First-principles data

formula & space group & case & theory & average volume per atom [Å³ per atom] & measured \\
\hline
CsRbK4I6 & C2/m & - & LDA & 42 & - \\
zincblende GeSi & - & +2% uniaxial strain parallel to [001] & rSCAN & 22 & - \\
Ag3O4Sb & #218 & - & MACE-MPA-0 (machine-learned potential) & 16 & - \\
mercuric telluride & #194 & pressurized to 1 GPa & vdW-DF2 & 39 & HgTe (F-43m) at ambient pressure: volume 34.01 Å³/atom (diffraction) \\
SrLi2Se2 & I41/amd & - & SevenNet-0+D3(BJ) (machine-learned potential) & 24 & - \\
HgSe2SnTe2Zn2 & #1 & - & HSE06 & 30 & - \\
Al3GaPd2Sc3 & #174 & - & r2SCAN+SOC & 18 & - \\
AsHgSbSr2 & #36 & biaxially strained by +0.5% in the (001) plane & BEEF-vdW & 33 & - \\